DFT results

crystal, space group, system, experiment, functional, result
Ba3Al2Ge2, Immm, -, -, "r2SCAN, for the best-conducting or the mean polarisation", energy of the lowest plasmon for the best-conducting or the mean polarisation 0.63 eV
fluorite-type barium chloride, -, -, -, r2SCAN+rVV10, net moment 0.0 μB per atom
V3Rh, R-3m, -, V3Rh (Pm-3n): volume 13.54 Å³/atom (diffraction), r2SCAN+rVV10, volume 14 Å³ per atom
LiScRhGe, F-43m, -, -, DFT-PBEsol, energy of formation -0.8 eV per atom
Sr2CaH6, P-3m1, -, -, r2SCAN+rVV10, density-of-states mass of the electrons 1.23 mₑ; electron mass in the lightest direction 0.52 mₑ; electron mass in the heaviest direction 0.53 mₑ; electrons' distance to the next band at their edge 1.81 eV; density-of-states mass of the holes 0.35 mₑ; hole mass in the lightest direction 0.36 mₑ
LiNbO3-type lead nickelate, -, -, -, r2SCAN+U, largest atomic moment 1.67 μB; magnetisation 0.00 T; lead of parallel spins over the best other order -45 meV per magnetic atom
GaTeI, P3m1, -, -, DFT-HSE06, calculated band gap 1.7 eV
NaLaO(OH)2, P-1, -, -, DFT-HSE06, calculated band gap 5.4 eV
Ba3Nb2O7, I4/mmm, "wavelength: 633, thickness: 200", -, DFT-PBEsol, redness a* 20; yellowness b* -20; chroma C* 29; share of sunlight that a flat surface absorbs 54 %; transmittance of daylight through a film 200 nm thick 55 %; width of the hyperbolic range of photon energy 0.53 eV
Cs2Pb2O3, I213, -, -, DFT-r2SCAN, density 6.37 g/cm³; energy above competing phases -52 meV/atom; cohesive energy 3.61 eV/atom
orthorhombic dicalcium silicide, -, temperature: 300, -, "Boltzmann equation in PET-MAD, on a structure that the potential relaxed and DFT didn't", "mean lattice thermal conductivity at 300 K by the Boltzmann equation in a learned potential 2.52 W/(m K); lattice thermal conductivity in its best direction at 300 K by the Boltzmann equation in a learned potential 2.61 W/(m K); lattice thermal conductivity in its worst direction at 300 K by the Boltzmann equation in a learned potential 2.40 W/(m K); ratio of the best direction's lattice thermal conductivity to the worst's at 300 K by the Boltzmann equation in a learned potential 1.08; mean lattice thermal conductivity with one isotope of each element at 300 K by the Boltzmann equation in a learned potential 2.55 W/(m K); mean width of the phonons, as a share of their frequency, at 300 K by the Boltzmann equation in a learned potential 2.0 %"
AgHgSBr, Pmma, -, -, r2SCAN+D4, mean electron mass 0.34 electron masses
Rb4KBi2, R-3m, -, -, r2SCAN+rVV10, frequency of ²⁰⁹Bi's highest NQR line 171.74 MHz
CaNiAl2, Cmcm, "wavelength: 633, thickness: 10", -, "PBEsol, from the optical spectrum", plasma energy of the free electrons 4.62 eV
Nb2Pd3Se8, Pbam, -, -, DFT-HSE06, volume 24 Å³ per atom
Ge2As2Te, Cc, -, -, r2SCAN+D4, volume 26 Å³ per atom